Ir7Ni in C2/m was studied in TPSS, where its atomic volume equals 13.9 A^3/atom.
wurtzite gallium monophosphide (-0.75% biaxial strain in the (0001) plane) was studied in r2SCAN, where its strain perpendicular to the (0001) plane equals 0.260 %.
Sn2GeSi5 in No. 8 was studied in MACE-MPA-0 (machine-learned potential), where its Debye temperature from elastic constants equals 323.6 K.
Within PBEsol, SrZrRu6Si4 in P6/mmm is found to have a N(E) within ~0.4 eV of E_F of 0.833 states/eV per atom.
Within LAK, In2PAs in No. 115 (+1% uniaxial strain along [100]) is found to have a calculated minimum direct band gap of 0.803 eV.
Al3ScO6 in No. 8 (+3.6% biaxial strain in the (100) plane) was studied in WC, where its atomic volume equals 10.6 A^3/atom.
Ga2Al7P3As6 in No. 8 was studied in HSE06@PBE, where its calculated band-gap energy equals 2.07 eV.
Within rVV10, GaInSc2Se6 in No. 146 (-1% biaxial strain in the (0001) plane) is found to have a calculated minimum direct band gap of 0.384 eV.
Within PBE, Pt2SSe3 in No. 156 (remark: doubtful) is found to have a N(E) within ~0.2 eV of E_F of 0.209 states/eV per atom.
Within rigid-ion Morse (force field), Ge3SiO8 in No. 10 (-0.8% uniaxial strain along [001]) is found to have an atomic volume of 9.1 A^3/atom.
SnAl2BaO6 in No. 123 (at 16 GPa) was studied in PET-OMAD-S (machine-learned potential), where its atomic volume equals 9.9 A^3/atom.
In the lab, unstrained Ta2O5 (phase not stated) shows a density of 8.2 g/cm³ (given as specific gravity). Ta2O5 in Cmmm (-1.6% biaxial strain in the (001) plane) was studied in PBEsol, where its lattice parameter along the a axis equals 3.778 angstrom, its b equals 12.80 angstrom, its unit-cell edge length c equals 3.867 angstrom, its mass density equals 7.848 g/cm^3, its average distance from each atom to its closest neighbor equals 1.913 angstrom and its minimum distance from Ta to its nearest neighbors equals 1.872 angstrom.
Within r2SCAN, Y2CoMnO6 in P21/c is found to have a net spin moment of 0.60 μB/atom.
Sn3S4Se2 in P-3m1 (P-3m1 order with 17% unlike pairs) was studied in PBE+D3(BJ), where its ΔH_f equals -0.49 eV per atom.
delta-tungsten mononitride was studied in MACE-MPA-0 (machine-learned potential) (remark: without LO-TO splitting), where its highest optical phonon frequency at Γ equals 578 cm-1.
Within PBE, CdMgSe2 in No. 160 (on the lattice of MgZnSe2) is found to have a lowest optical phonon frequency at Γ (imaginary shown as negative) of 27.00 cm-1.
Within PBE0@PBE, silver tetrafluoroaurate in No. 140 (+2% biaxial strain in the (001) plane, other dimensions held) is found to have a calculated minimum direct band gap of 4.034 eV.
GeSi3C3Sn in P3m1 (at 6 GPa) was studied in PBEsol, where its lattice parameter along the a axis equals 3.043 angstrom, its unit-cell edge length c equals 13.11 angstrom, its mass density equals 4.921 g/cm^3 and its average distance from each atom to its closest neighbor equals 1.979 angstrom.
Ta4ZrC5 in No. 12 (+2.4% biaxial strain in the (001) plane, other dimensions held) was studied in PBEsol, where its N(E) within ~0.2 eV of E_F equals 0.301 states/eV per atom, its strain energy per atom equals 30.60 meV per atom and its direction-averaged in-plane stress σ_ip (positive for tension) equals 17.05 GPa.
Within CHGNet 0.3.0 (machine-learned potential), Si3GeC2 in No. 9 (-1.2% biaxial strain in the (001) plane) is found to have an atomic volume of 13.1 A^3/atom.
WHfCN in No. 31 (on the lattice of NbWCN) was studied in LDA, where its average distance from each atom to its closest neighbor equals 2.144 angstrom and its Hf-site bond length averaged over the 6 nearest neighbours equals 2.209 angstrom.
Au2ClBr in No. 109 (-3.6% biaxial strain in the (001) plane) was studied in PBE+D3(BJ), where its calculated band-gap energy equals 2.13 eV.
In experiments on Li2GeO3 (Cmc21), the optical gap is 6.0 eV. lithium metagermanate in No. 36 was studied in HSE06@PBE, where its calculated band-gap energy equals 5.57 eV.
Within GFN1-xTB (tight binding), an isolated sheet of PtZrS2Se2 (+1.5% biaxial strain in its plane) (remark: doubtful: this method may have relaxed the cell to another structure than the given one) is found to have a harmonic mean of the directional hole effective masses of 1.487 m₀, a strain energy per atom of 2.643 meV per atom and a mean in-plane stress (σ_xx + σ_yy)/2 (negative in compression) of 0.742 N/m.
Within r2SCAN, rhombohedral TaBiBa2O6 (+1.6% biaxial strain in the (0001) plane) is found to have an atomic volume of 16.0 A^3/atom.
Within PET-OMat-S (machine-learned potential), Ni6GeSi in No. 123 (-3.6% biaxial strain in the (001) plane, other dimensions held) is found to have a strain energy per atom of 45.08 meV per atom and a direction-averaged in-plane stress σ_ip (positive for tension) of -19.84 GPa.
VNbTaN3 in No. 6 (-1.2% biaxial strain in the (100) plane) was studied in PBE, where its calculated band-gap energy equals 0.00 eV.
Co2Ni in P-3m1 was studied in vdW-DF-C09, where its calculated band-gap energy equals 0.00 eV.
Within PBEsol, α-potassium acid fluoride (+1.5% uniaxial strain along [110], other dimensions held) is found to have an average distance from each atom to its closest neighbor of 1.548 angstrom, a minimum distance from H to its nearest neighbors of 1.148 angstrom and a maximum distance from H to its first-shell neighbors of 1.149 angstrom.
Within PBEsol, Y3GeN3O2 in Fmm2 (+1.5% biaxial strain in the (001) plane, other dimensions held) is found to have a m_e* of 0.66 m₀.
Within TPSS, CoNi3Ge2Si2 in Pm (remark: doubtful: it includes the strain energy of another functional's geometry) is found to have a ΔH_f of -0.40 eV per atom.
TaNb2VO8 in No. 10 (-1.5% biaxial strain in the (100) plane, other dimensions held) was studied in PBE, where its calculated band-gap energy equals 0.00 eV.